{"compound": "magnesium aluminum titanium oxide MgAl2TiO6", "space_group": "R3, #146", "system": "uniaxial [0001] strain of -2.4%", "method": "DD-RSH-CAM", "calculated band gap [eV]": 7.16}
{"compound": "cubic ScN", "method": "WC", "volume [Å³/atom]": 11.1, "experimental value": "volume = 10.94 Å³/atom (diffraction)"}
{"compound": "Zn2SSe", "space_group": "P3m1, #156", "method": "PBEsol+U", "volume [Å³/atom]": 20.3}
{"compound": "barium magnesium zirconium selenide BaMgZrSe4", "space_group": "P4/nbm, #125", "method": "PET-OMAD-S+D3(BJ) (machine-learned potential)", "elastic constant C44 [GPa]": 4.38, "Poisson's ratio (Hill average)": 0.336, "longitudinal speed of sound in a polycrystal [km/s]": 3.031, "transverse speed of sound in a polycrystal [km/s]": 1.507, "elastic Debye temperature [K]": 163.7}
{"compound": "Ba2Nb2O7", "space_group": "C2/m", "system": "at 16 GPa", "method": "r²SCANh", "calculated band gap [eV]": 3.84}
{"compound": "Ga3BP4", "space_group": "R3m, #160", "method": "PET-OMat-S (machine-learned potential)", "shear modulus (Hill average) [GPa]": 56.16, "Young's modulus (Hill average) [GPa]": 138.7, "elastic constant C11 [GPa]": 161.2, "elastic constant C12 [GPa]": 49.89, "elastic constant C13 [GPa]": 39.90, "elastic constant C33 [GPa]": 206.6}
{"compound": "lutetium tin carbide Lu3SnC", "space_group": "Pm-3m, #221", "system": "cell parameters taken from Sc3SnC", "method": "GGA-PBEsol", "calculated band gap [eV]": 0.00}
{"compound": "magnesium tantalum oxide Mg4Ta2O9", "space_group": "P63/m, #176", "method": "r2SCAN meta-GGA", "volume [Å³/atom]": 11.1, "experimental value": "Mg4Ta2O9 (P-3c1): volume = 10.82 Å³/atom (diffraction)"}
{"compound": "SrSiN2", "space_group": "I-42d, #122", "method": "GGA-PBEsol", "mean electronic relative permittivity": 5.189, "long-wavelength refractive index (mean over directions)": 2.278, "birefringence (extraordinary less ordinary index)": -0.078}
{"compound": "AcBr2I", "space_group": "Cmcm, #63", "method": "GGA-PBEsol", "lowest optical phonon at the zone centre (negative if imaginary) [cm⁻¹]": 41.00, "mean electronic relative permittivity": 4.930, "long-wavelength refractive index (mean over directions)": 2.220}
{"compound": "Zr-Ru-Zn compound ZrRuZn2", "space_group": "P4/mmm, #123", "method": "HSE06 hybrid DFT", "remark": "doubtful: it includes the strain energy of another functional's geometry", "energy of formation [eV/atom]": -0.30}
{"compound": "Al2In2NP3", "space_group": "Cm, #8", "method": "r2SCAN meta-GGA", "mean distance from In to its nearest neighbour [Å]": 2.231, "mean distance from Al to its nearest neighbour [Å]": 2.193}
{"compound": "BGaAl3As5", "space_group": "Imm2, #44", "method": "GFN1-xTB (tight binding)", "lowest optical phonon at the zone centre (negative if imaginary) [cm⁻¹]": 23.45}
{"compound": "zinc molybdenum nitride ZnMoN2", "space_group": "P63/mmc, #194", "method": "GGA-PBEsol", "remark": "doubtful: the gap is so narrow that the bands may be inverted", "mean electron mass [m_e]": 0.50}
{"compound": "beryllium magnesium zinc telluride BeMgZn2Te4", "space_group": "P-42m, #111", "method": "MACE-MPA-0 (machine-learned potential)", "bulk modulus [GPa]": 48}
{"compound": "Sc4AlC2Sb", "space_group": "P-6m2, #187", "method": "GGA-PBEsol", "volume [Å³/atom]": 17.4}
{"compound": "Sr4ZrPb3O12", "space_group": "P-1", "method": "r2SCAN meta-GGA", "remark": "without LO-TO splitting", "top optical phonon [cm-1]": 691}
{"compound": "Ti-Pt-Pd-Zn compound TiPtPdZn", "space_group": "I-4m2, #119", "method": "PBEsol+DMFT", "calculated band gap [eV]": 0.00}
{"compound": "CdScAu2Si2", "space_group": "P-6m2", "method": "HSE06 hybrid DFT", "remark": "without LO-TO splitting", "top optical phonon [cm-1]": 333}
{"compound": "Hf3TiC2N2", "space_group": "P4mm, #99", "method": "HSE06 hybrid DFT", "calculated band gap [eV]": 0.00}
{"compound": "Ta-Ag-Co compound TaAgCo2", "space_group": "P4/mmm, #123", "method": "PET-OMat-S (machine-learned potential)", "elastic constant C44 [GPa]": 77.30, "Poisson's ratio (Hill average)": 0.332, "longitudinal speed of sound in a polycrystal [km/s]": 4.517, "transverse speed of sound in a polycrystal [km/s]": 2.266, "elastic Debye temperature [K]": 313.0}
{"compound": "calcium lanthanum platinum oxide CaLa2PtO", "space_group": "P4/mmm, #123", "method": "optB88-vdW", "remark": "doubtful: it includes the strain energy of another functional's geometry", "energy of formation [eV/atom]": -1.59}
{"compound": "Mg-Lu-Ag compound Mg2LuAg", "space_group": "F-43m, #216", "method": "vdW-DF-C09", "volume [Å³/atom]": 20.7}
{"compound": "Cu2In", "space_group": "P4/nmm", "method": "r2SCAN meta-GGA", "energy of formation [eV/atom]": 0.04, "experimental value": "Cu2In (η, P63/mmc): formation enthalpy = -24 kJ/mol"}